First-principles data

tetragonal Cd$_{5}$Se$_{4}$Te (I$\bar{4}$m2, No. 119) by DFT-HSE06 → computed lowest direct band-gap energy E$_{dir}$ 1.308 eV; vs experimental value: CdSe0.8Te0.2 (alloy, P63mc): band gap 1.56 eV (film, optical absorption)
MgZnO2 (R-3m), -3% uniaxial strain along [0001], other dimensions held by GW (G0W0 from PBE) → computed lowest direct band-gap energy E$_{dir}$ 5.229 eV; vs experimental value: MgZnO2 (alloy, P63mc): band gap 4.5 eV (film)
hexagonal Ca$_{3}$SeTe$_{2}$ (P$\bar{6}$m2, No. 187) by GW (G0W0 from PBE) → computed lowest direct band-gap energy E$_{dir}$ 3.824 eV
ZnSnO2, sheet by HSE06@PBE → computed lowest direct band-gap energy E$_{dir}$ 3.599 eV
SnO, sheet by DFT-PBEsol → computed lowest direct band-gap energy E$_{dir}$ 2.792 eV
tetragonal HfZrS$_{4}$ (P$\bar{4}$m2, No. 115) by HSE06@PBE → computed lowest direct band-gap energy E$_{dir}$ 1.923 eV
trigonal MgZnPI (P3m1, No. 156), under an applied pressure of 2 GPa by PBE+D3 → computed lowest direct band-gap energy E$_{dir}$ 1.064 eV
monoclinic Ga$_{3}$AlO$_{6}$ (Cm, No. 8) by RPBE → computed lowest direct band-gap energy E$_{dir}$ 2.398 eV; vs experimental value: Al0.5Ga1.5O3 (alloy, monoclinic beta, C2/m): band gap 5.15 eV (film, XPS energy loss onset)
Pb2SnTiO6 (P4/mmm) by r²SCANh → computed lowest direct band-gap energy E$_{dir}$ 2.904 eV
hexagonal TiSiC$_{2}$ (P6$_{3}$mc, No. 186) by DFT-PBEsol → computed lowest direct band-gap energy E$_{dir}$ 1.005 eV
4H-carborundum, ε_[1$\bar{1}$00] = +1.6%, uniaxial by GW (G0W0 from PBE) → computed lowest direct band-gap energy E$_{dir}$ 4.209 eV; vs experimental value: unstrained SiC (3C, F-43m): smallest direct gap 6.0 eV (298 K)
rhombohedral NaBiSSe (R3m, No. 160) by GW (G0W0 from PBE) → computed lowest direct band-gap energy E$_{dir}$ 2.073 eV
monoclinic In$_{3}$Al$_{5}$Sb$_{8}$ (Cm, No. 8) by B3LYP+D3(BJ) → computed lowest direct band-gap energy E$_{dir}$ 1.746 eV
3R-WS2 (R3m), -1% uniaxial strain along [0001] by HSE06@PBE → computed lowest direct band-gap energy E$_{dir}$ 2.438 eV; vs experimental value: unstrained WS2 (3R, R3m): smallest direct gap 2.06 eV (77 K, A exciton transition energy, exciton binding not added)
HfZrO4 (P-4m2), +1% biaxial strain in the (110) plane by DFT-r2SCAN → computed lowest direct band-gap energy E$_{dir}$ 4.806 eV
GaSc3O6 (Cm) by DFT-r2SCAN → computed lowest direct band-gap energy E$_{dir}$ 4.271 eV